DFT results

compound; symmetry; method; volume [Å³ per atom]; expt.
thulium (Tm); P6_3/mmc; r²SCAN; 32.9; volume = 30.27 Å³/atom (diffraction)